Q: What does MACE-MPA-0 (machine-learned potential) give for hexagonal CuIn2GeO6 [P-6m2]?
A: The volume is 12.1 Å³ per atom.

Task: estimate the PBE result for rhombohedral SnSi3Ge4 [R3m] (under biaxial strain of -2.25% in the (0001) plane).
Answer: volume 23.0 Å³ per atom

Q: What does PBEsol give for L21 MnCo2Sb?
A: The volume is 13.0 Å³ per atom.

Task: estimate the PBE+D3(BJ) result for monoclinic Bi3SbTe6 [Pm] (under biaxial strain of -1.5% in the (001) plane).
Answer: volume 32.7 Å³ per atom

Q: What does PBEsol give for rhombohedral AuNiSeTe [R3m] (at a pressure of 12 GPa)?
A: The volume is 17.2 Å³ per atom.

Task: estimate the PBEsol result for orthorhombic TiNbCo4 [Pmma] (under biaxial strain of +2.4% in the (010) plane).
Answer: volume 12.3 Å³ per atom

Q: What does LDA give for rutile vanadium dioxide (-1% uniaxial deformation along [001]) (remark: doubtful)?
A: The volume is 9.4 Å³ per atom.
In the lab, unstrained VO2 (P42/mnm) shows a volume of 9.77 Å³/atom (diffraction).

Q: What does PBEsol give for WN [P63/mmc]?
A: The volume is 9.9 Å³ per atom.
In experiments on WN (P-6m2), the volume is 10.23 Å³/atom (diffraction).